{"formula": "BeHg3Te4", "sg": "I-42m", "xc": "WC", "remark": "doubtful: it includes the strain energy of another functional's geometry", "formation energy per atom [eV atom⁻¹]": -0.2}
{"formula": "orthorhombic NbVO₅", "sg": "Pmn2₁", "case": "Mo on the Nb site (Mo_Nb), 12.5% Mo", "xc": "DFT-PBEsol", "calculated energy of the lowest unoccupied state relative to the highest occupied state [eV]": 0.000}
{"formula": "monoclinic CsTlF₂", "sg": "C2/m", "case": "(001)-oriented surface, 10.8 Å film", "xc": "HSE12s", "calculated minimum direct band gap [eV]": 4.856}
{"formula": "rhombohedral CaAgSeCl", "sg": "R-3m", "case": "Pb on the Ag site (Pb_Ag), 1 in 8", "xc": "r2SCAN+D3(BJ)", "total magnetization of the cell [μB]": 0.960, "largest atomic spin magnetic moment [μB]": 0.110}
{"formula": "1T-titanium(IV) telluride", "sg": "P-3m1", "case": "Ge on the Ti site (Ge_Ti), 25% Ge", "xc": "r2SCAN+rVV10", "near-Fermi-level density of states (DOS, window half-width ≈ 0.4 eV) [states/eV per atom]": 0.480}
{"formula": "monoclinic Y₂RhSn", "sg": "P2₁/m", "case": "(100)-oriented surface, 5.8 Å film", "xc": "DFT (LDA)", "work function [eV]": 4.0}
{"formula": "monoclinic ordered ScSbSe₁.₅Te₁.₅", "sg": "Cm", "xc": "r2SCAN+D3(BJ)", "calculated minimum direct band gap [eV]": 0.896}
{"formula": "wurtzite lithium iodide", "xc": "MACE-MPA-0+D3(BJ) (machine-learned potential)", "V/N [Å³ per atom]": 31, "experimental value": "LiI (Fm-3m): volume 27.00 Å³/atom (diffraction)"}
{"formula": "monoclinic Ca₂LaCu₄Ga₂", "sg": "C2/m", "xc": "vdW-DF-C09", "remark": "doubtful: it includes the strain energy of another functional's geometry", "formation energy per atom [eV atom⁻¹]": -0.3}
{"formula": "orthorhombic Ca₂SnS₂O₂", "sg": "Pbam", "xc": "DFT-PBEsol", "electron band mass [m₀]": 0.34}
{"formula": "HfIr2Zn", "sg": "Fm-3m", "case": "neutral Hf vacancy, 32-atom cell", "xc": "LDA+SOC", "remark": "doubtful", "near-Fermi-level density of states (DOS, window half-width ≈ 0.4 eV) [states/eV per atom]": 0.353}
{"formula": "monoclinic MnFeS₃", "sg": "P2₁/m", "case": "(010)-oriented surface, 4.8 Å film", "xc": "DFT-PBEsol", "remark": "doubtful", "calculated E_gap [eV]": 0.0}
{"formula": "cubic CuZnAs", "sg": "F-43m", "xc": "r2SCAN+SOC", "near-Fermi-level density of states (DOS, window half-width ≈ 0.4 eV) [states/eV per atom]": 0.216}
{"formula": "Fe3B2", "sg": "P4/mbm", "xc": "DFT-PBEsol", "near-Fermi-level density of states (DOS, window half-width ≈ 0.4 eV) [states/eV per atom]": 0.793, "DOS spin polarization near EF [%]": -20.30, "largest atomic spin magnetic moment [μB]": 1.827}
{"formula": "rhombohedral ordered Zr₁.₅Ti₁.₅Ir", "sg": "R32", "xc": "PBEsol+DMFT", "max. long-lived d moment (PM state) [μB]": 0.213, "maximum short-time (τ = 0) d-shell moment [μB]": 1.623, "quasiparticle mass enhancement 1/Z": 1.123}
{"formula": "U2Pt2In", "sg": "P4/mbm", "xc": "PBEsol+D3(BJ)-ATM", "remark": "not the ground state", "V/N [Å³ per atom]": 21}
{"formula": "La2Pd2PAsO2", "sg": "P4mm", "case": "neutral As-on-P antisite, 32-atom cell, from the pure elements", "xc": "r2SCAN+D3(BJ)+SOC", "formation enthalpy [eV]": 0.1}
{"formula": "tetragonal BaAu₂AlSn", "sg": "P4/nmm", "xc": "DFT-r2SCAN", "remark": "doubtful: the k-mesh, or the interpolation on it, may be too coarse", "lattice parameter along the a axis [Å]": 4.712, "lattice constant c [Å]": 11.00}
{"formula": "BaMgZn2Al2", "sg": "P-3m1", "case": "Ga substituting for Zn, 1 in 8", "xc": "DFT-HSE06", "near-Fermi-level density of states (DOS, window half-width ≈ 0.4 eV) [states/eV per atom]": 0.403}
{"formula": "tetragonal SrAgAl₅Ga", "sg": "P4mm", "xc": "rMS-RPBEl", "V/N [Å³ per atom]": 21}
{"formula": "cubic Zr₃Zn₂O", "sg": "P4₁32", "case": "(001)-oriented surface, 3.6 Å film", "xc": "DFT-r2SCAN", "γ_surf [J/m^2]": 1.9}
{"formula": "chalcopyrite CdSnAs2", "sg": "I-42d", "case": "Co substituting for Cd, 1 in 8", "xc": "DFT-PBEsol", "calculated energy of the lowest unoccupied state relative to the highest occupied state [eV]": 0.000}
{"formula": "rhombohedral Ni₂Cu₄Al", "sg": "R3m", "case": "Cd on the Cu site (Cd_Cu) (site 2 of 4), 6.25% Cd", "xc": "DFT-PBEsol", "lattice parameter along the a axis [Å]": 2.581, "lattice constant c [Å]": 42.70, "mean dopant-site bond length (CN = 12) [Å]": 2.607, "atomic volume change ΔΩ/Ω0 [%]": 2.470}
{"formula": "monoclinic Hf₂Pt₃Se₅Te₅", "sg": "Cm", "case": "As on the Se site (As_Se) (site 1 of 5), 1 in 10", "xc": "HSE06+D3(BJ)", "near-Fermi-level density of states (DOS, window half-width ≈ 0.4 eV) [states/eV per atom]": 0.127}
{"formula": "tetragonal Sr₂Zn₃Ga₄Ge", "sg": "P-4m2", "case": "neutral Ge antisite on the Ga site (Ge_Ga) (site 3 of 3), 30-atom cell", "xc": "DFT-HSE06", "near-Fermi-level density of states (DOS, window half-width ≈ 0.4 eV) [states/eV per atom]": 0.278}
{"formula": "tetragonal BaPdSiGe₂", "sg": "I4mm", "case": "(100)-oriented surface, 4.5 Å film", "xc": "DFT-PBEsol", "work function [eV]": 3.6}
{"formula": "HfTi₂Te₆", "case": "Bi on the Ti site (Bi_Ti) in a sheet, 1 in 8", "xc": "MS1", "remark": "doubtful: it includes the strain energy of another functional's geometry", "ΔE_sub [eV]": 2.2}
{"formula": "tetragonal AuCu₃", "sg": "I4/mmm", "case": "(100)-oriented surface, 5.6 Å film", "xc": "r2SCAN+SOC", "work function [eV]": 4.7}
{"formula": "bcc strontium", "case": "(111)-oriented surface, 8.1 Å film", "xc": "WC", "calculated E_gap [eV]": 0.0, "experimental value": "bulk Sr (Fm-3m): band gap 0 eV (a metal, no gap)"}
{"formula": "tetragonal TiTa₂", "sg": "I4/mmm", "case": "(110)-oriented surface, 11.6 Å film", "xc": "vdW-DF-C09", "γ_surf [J/m^2]": 2.7}
{"formula": "monoclinic ordered In₀.₂Ga₀.₈As₀.₂Sb₀.₈", "sg": "Cm", "case": "neutral Ga-site vacancy (V_Ga) (site 1 of 4), 30-atom cell", "xc": "DFT-r2SCAN", "mean outward relaxation of the nearest neighbours around the defect [Å]": -0.297, "maximum change in position of a host atom [Å]": 0.405}
{"formula": "tetragonal Ag₃Te₂", "sg": "P-42₁m", "case": "(001)-oriented surface, 20.5 Å film", "xc": "MS-B86bl", "near-Fermi-level density of states (DOS, window half-width ≈ 0.2 eV) [states/eV per atom]": 0.694}